{"formula": "Hf2Ni2Zn3", "sg": "No. 12", "case": "(100)-oriented surface, 8.2 Å thick film", "xc": "PET-OMat-S (machine-learned potential)", "surface energy [J/m2]": 1.81}
{"formula": "La6P5S", "sg": "No. 12", "xc": "SOGGA", "density of states within about 0.4 eV of the Fermi level [states/eV per atom]": 0.211}
{"formula": "Ti7MoC4", "sg": "No. 160", "case": "neutral Ti self-interstitial (Ti_i), 24-atom supercell, referenced to the pure elements", "xc": "r2SCAN meta-GGA", "formation energy [eV]": 4.66}
{"formula": "Cd6SSe2Te3", "sg": "No. 21", "xc": "HSE06 hybrid DFT", "calculated widest gap near the Fermi level [eV]": 1.331, "calculated gap between filled and empty levels [eV]": 1.331}
{"formula": "Mg2Zn5O7", "sg": "No. 12", "case": "Ag on the Zn site (Ag_Zn) (site 1 of 3), 1-in-15 replacement", "xc": "DFT-LDA", "remark": "doubtful: it includes the strain energy of another functional's geometry", "substitution energy [eV]": 3.65}
{"formula": "Pt2Cu", "sg": "No. 139", "case": "(001)-oriented surface, 11.2 Å thick film", "xc": "HSE06 hybrid DFT", "calculated band gap [eV]": 0.00}
{"formula": "MnSe", "sg": "Amm2", "case": "Sb substituting for Se (5-fold site), 1 in 12", "xc": "PBEsol+U", "net spin moment of the cell [μB]": 0.956, "largest spin moment on one atom [μB]": 4.482}
{"formula": "Co2Ag2Cu3", "sg": "No. 12", "case": "(100)-oriented surface, 8.5 Å thick film", "xc": "optPBE-vdW", "remark": "doubtful: it includes the strain energy of another functional's geometry", "surface energy [J/m2]": 1.86}
{"formula": "LuScCu2O2S2", "sg": "P4mm", "xc": "DFT (PBEsol)", "calculated band gap [eV]": 1.42}
{"formula": "LiC2HO2", "sg": "P-1", "xc": "r2SCAN meta-GGA", "volume [Å³/atom]": 9.7, "measured": "volume 9.79 Å³/atom (120 K, diffraction)"}
{"formula": "LaRhSb2", "sg": "No. 12", "case": "neutral Sb self-interstitial (Sb_i), 32-atom supercell, referenced to the pure elements", "xc": "r2SCAN meta-GGA", "formation energy [eV]": 1.81}
{"formula": "MgC2", "sg": "No. 136", "case": "Se on the C site (Se_C), 1-in-32 replacement", "xc": "HSE06 hybrid DFT", "lattice constant a [Å]": 3.999, "lattice constant c [Å]": 4.925, "mean distance from the doped site to its nearest neighbour [Å]": 1.768, "change in volume per atom [%]": 3.078}
{"formula": "CaZnOS", "sg": "No. 186", "case": "(11-20)-oriented surface, 3.7 Å thick film", "xc": "DFT-LDA", "remark": "doubtful: it includes the strain energy of another functional's geometry", "surface energy [J/m2]": 0.79}
{"formula": "GeBi4Te7", "sg": "No. 164", "case": "Cd on the Bi site (Cd_Bi) (site 2 of 2), 1-in-12 replacement", "xc": "rVV10", "substitution energy [eV]": 0.48}
{"formula": "Ta4Au", "sg": "No. 69", "case": "(010)-oriented surface, 9.0 Å thick film", "xc": "BEEF-vdW", "work function [eV]": 4.90}
{"formula": "HgO", "sg": "No. 154", "case": "Sb on the Hg site (Sb_Hg), 1-in-12 replacement", "xc": "HSE06 hybrid DFT", "remark": "doubtful: it includes the strain energy of another functional's geometry", "substitution energy [eV]": -0.16}